First-principles data

According to HSE, Ta5W2 (space group C2/m) (-1% biaxial strain in the (001) plane) has a theoretical bandgap of 0.0 eV. According to LDA (VWN), γ-iron (-0.5% strain applied along the [110] axis) has a magnetic moment of 2.4 μ_B/atom. When Fe (fcc, Fm-3m) is measured, the saturation moment per atom is 2.5 μB (film, metastable fcc, epitaxial, high-spin, lattice constant 3.65 A). At the PBEsol+DMFT level, Cr2Fe2PtNi3 (space group I4mm, tetragonal) shows a largest paramagnetic-state d-shell local moment at long times of 2.158 Bohr magnetons and a largest instantaneous d-shell magnetic moment of 2.543 Bohr magnetons. At the GGA-PBEsol level, Sr2Fe3O5 (space group Immm, orthorhombic) shows a heat of formation of -1.8 eV/atom. At the GGA-PBEsol level, TiVS2 (space group P312, trigonal) shows a D(E) averaged from about 0.4 eV below to about 0.4 eV above EF of 0.686 states/eV per atom and an energy relative to the P-31m ordering of -4.400 meV/atom. At the r²SCAN level, CsPdC2N2Br (space group I4/mmm, tetragonal) shows a theoretical lowest direct bandgap of 1.222 eV. According to HSE, Ti3VWN5 (space group R3m, rhombohedral) has a heat of formation of -1.3 eV/atom. According to LDA (VWN), AuCl3 (space group P21/c) (+3% shear strain between [001] and [010]) has a theoretical bandgap of 1.1 eV. According to MACE-MPA-0+D3(BJ) (machine-learned potential), Ba4Hf3S10 (space group I4/mmm) has an average volume per atom of 25 Å3/atom. According to PET-OMat-S (machine-learned potential), Zr2FeAu (space group Pmc2_1, orthorhombic) (remark: without LO-TO splitting) has a highest Γ-point phonon frequency of 212 1/cm. According to r²SCAN, MoNbV2C3 (space group R3m, rhombohedral) has a D(E) averaged from about 0.2 eV below to about 0.2 eV above EF of 0.558 states/eV per atom. According to r²SCAN, CuIn2Bi (space group R3m, rhombohedral) has an a of 4.384 Å, a lattice constant c of 17.81 Å, a crystallographic density Dx of 8.437 g/cm3, a mean NN distance of 2.740 Å, a d_min(Bi–first shell) of 2.793 Å and a longest Bi–neighbour distance in the first coordination sphere of 3.223 Å. According to PET-OMat-S (machine-learned potential), CrBiTe2 (space group R-3m) (at 4.5 GPa) has an average volume per atom of 27 Å3/atom. At the GGA-PBEsol level, BaCu2O3 (space group Cmmm, orthorhombic) (ε_biax = -1% in the (001) plane) shows an average volume per atom of 15 Å3/atom. At the HSE level, USbTe (space group P4/nmm, tetragonal) shows a D(E) averaged from about 0.2 eV below to about 0.2 eV above EF of 0.406 states/eV per atom, a degree of spin polarisation around EF of 49.09 % and a maximum local spin moment of 2.618 Bohr magnetons. In the lab, USbTe (P4/nmm) shows an ordered moment of 1.93 μB (tetragonal P4/nmm, single crystal, for U, magnetization). According to r²SCAN0+SOC, NaCu3ZrSe2S2 (space group Cmm2, orthorhombic) has a theoretical bandgap of 3.5 eV. At the HSEsol level, Zr3S2Se2Te2 (space group P-3m1, trigonal) (biaxially strained by +2% in the (0001) plane, cell otherwise fixed) shows a theoretical bandgap of 0.3 eV. According to HSE06+D3(BJ), C4H12Br6O4Ta2 (space group P-1, triclinic) (at 1 GPa) has a theoretical lowest direct bandgap of 3.660 eV. According to LDA, Ta3Ir3Cu4 (space group P3m1, trigonal) has a D(E) averaged from about 0.2 eV below to about 0.2 eV above EF of 0.902 states/eV per atom. At the rev-vdW-DF2 level, TiZr2S5Se (space group Cm, monoclinic) shows a 50th-percentile optical transition energy of 2.361 eV. At the PET-OMat-S (machine-learned potential) level, NaCoRhF6 (space group P312) shows an elastic modulus C44 of 17.32 GPa, a Poisson's ratio νH in the Hill approximation of 0.291, a polycrystalline P-wave velocity of 3.942 km/s, an aggregate shear-wave velocity VS of 2.142 km/s and a Debye temperature (elastic) of 296.9 K. At the HSE level, CdFe2O4 (cadmium ferrite) (space group Imma, orthorhombic) shows a theoretical bandgap of 2.6 eV. Experimentally, CdFe2O4 (Fd-3m) has a band gap of 2.3 eV (n-type). At the LDA level, Sc4IrCo3 (space group P4/mmm, tetragonal) (remark: doubtful: the average over energy may be far from the value at the Fermi level itself, and can even change the other way) shows a D(E) averaged from about 0.2 eV below to about 0.2 eV above EF of 0.441 states/eV per atom. At the HSE level, Pb3P2Se6 (space group P-3, trigonal) (-2% strain applied along the [1-100] axis) shows a lattice constant c of 6.789 Å, a crystallographic density Dx of 6.085 g/cm3, a mean NN distance of 2.481 Å, a d_min(P–first shell) of 2.260 Å, a longest P–neighbour distance in the first coordination sphere of 2.266 Å and an average Poisson strain of 0.767 %.